Computed values

Crystal	Space group	Case	Theory	Remark	Result	observed
chalcopyrite ZnGeAs2	I-42d	at a pressure of 2 GPa	MACE-MPA-0 (machine-learned potential)	without LO-TO splitting	highest optical phonon frequency at Γ 262 cm^-1	ZnGeAs2 (I-42d) at ambient pressure: highest zone-centre phonon = 276 cm⁻¹ (room-temperature micro-Raman)
lutetium scandium sulfide (LuSc2S3)	P-3m1	-	MS1	-	electronic DOS in a window of about ±0.2 eV centered on the Fermi energy 0.477 states/eV per atom	-
ZrTaSe2Te2	P3m1	-	LDA	-	calculated energy gap 0.00 eV	-
Ga2Al2PSb3	Pmm2	-	r2SCAN	-	calculated density 4.577 g/cm3; avg. NN distance r_NN 2.519 Å; unit-cell parameter a 4.233 Å; b-axis length 8.473 Å; length of lattice vector c 5.965 Å; average Sb-site bond length (4 nearest neighbors) 2.647 Å	-
cobalt platinum silicide (CoPt3Si8)	Pm-3m	-	r2SCAN	-	unit-cell parameter a 5.647 Å; calculated density 8.011 g/cm3; avg. NN distance r_NN 2.371 Å	-
PtZnC4N4	P42/mcm	-	PBEsol	-	formation energy 0.16 eV atom⁻¹	-
CTe2	Pa-3	-	rVV10	-	lowest Γ-point phonon frequency excluding acoustic modes (imaginary reported as negative) 18.33 cm^-1	-
ZrZnCu4 intermetallic	F-43m	-	PET-OMat-S (machine-learned potential)	without LO-TO splitting	highest optical phonon frequency at Γ 336 cm^-1	-
PtTeClF	P-1	-	rVV10	-	calculated density 7.327 g/cm3; avg. NN distance r_NN 2.305 Å; unit-cell parameter a 3.931 Å; b-axis length 6.732 Å; length of lattice vector c 6.767 Å; average nearest-neighbor distance for chlorine atoms 2.501 Å	-
YCoZnAl2 intermetallic	I4mm	-	HSE12s	-	electronic DOS in a window of about ±0.2 eV centered on the Fermi energy 0.525 states/eV per atom	-
Mo3AsP2	R32	-	LDA	-	electronic DOS in a window of about ±0.4 eV centered on the Fermi energy 0.419 states/eV per atom; energy of mixing ΔE_mix (reference states: MoP and MoAs, both in space group P-6m2) 18.02 meV per atom	-
La3Zn2Ga intermetallic	Cmmm	-	PBEsol	without LO-TO splitting	highest optical phonon frequency at Γ 150 cm^-1	-
Rb2HOBr	P21/m	uniaxially strained by +0.5% along [001]	r2SCAN	without LO-TO splitting	highest optical phonon frequency at Γ 3766 cm^-1	-
calcium iridium cobalt silicide (CaIrCoSi2)	I-4m2	-	r2SCAN	-	ρ_ab (phonon-limited, 300 K) 14.22 micro-ohm cm; phonon resistivity ρ_ph parallel to c at T = 300 K 8.808 micro-ohm cm; dimensionless electron–phonon coupling λ_el-ph 0.197; mean free path l_e of conduction electrons at 300 K 14.52 nm	-
strontium silver lead chloride (SrAg2PbCl6)	R-3	at a pressure of 3 GPa	HISS	-	calculated energy gap 4.91 eV	-
HfSi3O8	C2/m	-	r2SCAN	-	average Hf-site bond length (6 nearest neighbors) 2.032 Å	-